1T-TaS2 (space group P-3m1), sheet, 1 layer | PBE+D3(BJ) | cleavage energy: 0.6 J/m^2
Bi4Sb2Te9 (space group C2/m) | PBE+D3(BJ) | volume per atom: 33 Å³ per atom
AlB2-type titanium diboride, neutral vacant Ti site, in the titanium-rich limit, using a cell of 24 atoms | vdW-DF-C09 (remark: doubtful: it includes the strain energy of another functional's geometry) | formation energy E_f: 6.0 eV
InLuAsCl, neutral As-on-In antisite defect in a sheet, cell size N_atoms = 36 | GGA-PBEsol (remark: doubtful) | E_vac − E_CBM: 3.4 eV
W3S4Se2 (space group Cm), two-dimensional structure, layer count 2 | PBE+D3(BJ) (remark: doubtful) | valence band maximum below the vacuum level: 4.6 eV
bismuth(III) telluride (space group R-3m), two-dimensional structure, layer count 2 | r2SCAN+D3(BJ) | E_vac − E_CBM: 4.3 eV; vs experimental value: Bi2Te3 (R-3m): electron affinity 5.2 eV
Ga5AsSb4 (space group Imm2), (100) surface, film thickness 4.3 Å | GGA-PBE | E_vac − E_CBM: 3.9 eV
SnSSe (space group P-3m1), ε_biaxial = -0.8%, strain plane (0001) in the ordered-cell basis | HSE | calculated largest E_g near the Fermi energy: 1.446 eV | calculated energy separation between the highest filled and lowest empty states: 1.446 eV; vs experimental value: SnSSe (alloy, P-3m1): band gap 1.59 eV (nanostructure, diffuse reflectance)
SiAs, sheet | WC | E_vac − E_CBM: 3.5 eV
Cd3S2Se (space group Cm), neutral Cd vacancy (site 5 of 6), 36-atom cell | GGA-PBEsol | average nearest-neighbor outward relaxation at the defect site: -0.143 Å | maximum host-atom displacement: 0.293 Å
Pb2TeS (space group R-3m), (11-20) surface, film thickness 4.4 Å | r²SCAN | valence band maximum below the vacuum level: 5.0 eV
TiHfSiGe (space group Pm) | rev-vdW-DF2 | D(E) averaged from about 0.4 eV below to about 0.4 eV above E_F: 0.361 states/eV per atom
WNb3O8 (space group C2/m) | r²SCAN | D(E) averaged from about 0.4 eV below to about 0.4 eV above E_F: 0.426 states/eV per atom
Al2Ga3P2As3 (space group Imm2) | GGA-PBE (remark: doubtful) | average high-frequency dielectric constant: 11.00 | mean long-wavelength refractive index: 3.316
Ti2GeSi3 (space group C2), Zr substitutional on Ti (next to 3 Ge and 7 Si), 1-in-12 replacement | optB88-vdW (remark: doubtful: it includes the strain energy of another functional's geometry) | ΔE_sub: 0.0 eV
TiHfN2 (space group P4/mmm) | GGA-PBEsol | D(E) averaged from about 0.4 eV below to about 0.4 eV above E_F: 0.392 states/eV per atom | G_H: 182.7 GPa | VRH-averaged elastic modulus E: 453.1 GPa | isotropic Poisson ratio (VRH): 0.240 | polycrystalline longitudinal sound velocity: 7.301 km s⁻¹ | speed of sound (shear waves, polycrystal): 4.271 km s⁻¹
mercuric sulfide (space group P6_3mc), (10-10) surface, film thickness 7.2 Å | GGA-PBEsol | surface energy per unit area: 0.3 J/m^2
α-lead(II) fluoride (space group Pnma), (010) surface, film thickness 3.9 Å | GGA-PBE | surface energy per unit area: 0.2 J/m^2
SnPbSeTe (space group R3m), (11-20) surface, film thickness 8.8 Å | GGA-PBEsol | ⟨d_NN⟩: 2.838 Å | vertical distance between the film's topmost and bottommost nuclei: 6.747 Å | shortest interatomic distance: 2.752 Å
CuPt-ordered AlInP2 (space group R3m), neutral vacant In site, cell size N_atoms = 28 | GGA-PBE (remark: doubtful: the moment doesn't fit the electron count, so bands are partly filled on this k-mesh) | net spin magnetisation per cell: 1.195 Bohr magnetons | largest single-site spin moment (m_max): 0.322 Bohr magnetons
Nb2KRbO6 (space group P4/mmm) | BLYP | calculated E_g: 1.4 eV
Sr2ZrTiO6 (space group I4/m) | GGA-PBE | volume per atom: 13 Å³ per atom
Ruddlesden–Popper Zr2Ba3O7, F substitutional on O (site 3 of 3), 1-in-14 replacement | r²SCAN | lattice parameter a: 4.210 Å | lattice parameter c: 21.92 Å | average distance from the dopant atom to the nearest neighboring atom: 2.339 Å | change in average atomic volume: 0.540 %
tetragonal strontium hafnate (space group I4/mcm), (100) surface, film thickness 5.7 Å | GGA-PBEsol | valence band maximum below the vacuum level: 5.3 eV
B3P2N (space group Cmcm), sheet, 1 layer | HSE | E_vac − E_CBM: 3.2 eV
PbGe (space group F-43m), (110) surface, film thickness 9.1 Å | GGA-PBE | surface energy per unit area: 0.5 J/m^2
alpha-LiFeO2-type lithium indium oxide, (001) surface, film thickness 7.0 Å | HSE06@PBE | E_vac − E_CBM: 4.1 eV
SnHfSe4 (space group I4_1/a), (001) surface, film thickness 3.4 Å | PET-OMat-S (machine-learned potential) | surface energy per unit area: 0.3 J/m^2
aluminum nitride (space group F-43m), (110) surface, film thickness 13.9 Å | GGA-PBE | surface energy per unit area: 2.2 J/m^2
sodium hydrogen sulfide (space group P2_1/m) | r²SCAN | calculated largest E_g near the Fermi energy: 4.032 eV | calculated energy separation between the highest filled and lowest empty states: 4.032 eV
niobium dioxide (space group P6_3/mmc) | GGA-PBE (remark: doubtful: it includes the strain energy of another functional's geometry) | formation enthalpy: -2.3 eV per atom; vs experimental value: NbO2 (I41/a): formation enthalpy -795 kJ/mol (298 K)
lanthanum monoxide (space group Fm-3m), (110) surface, film thickness 3.6 Å | GGA-PBEsol | ⟨d_NN⟩: 2.239 Å | vertical distance between the film's topmost and bottommost nuclei: 2.135 Å | shortest interatomic distance: 2.239 Å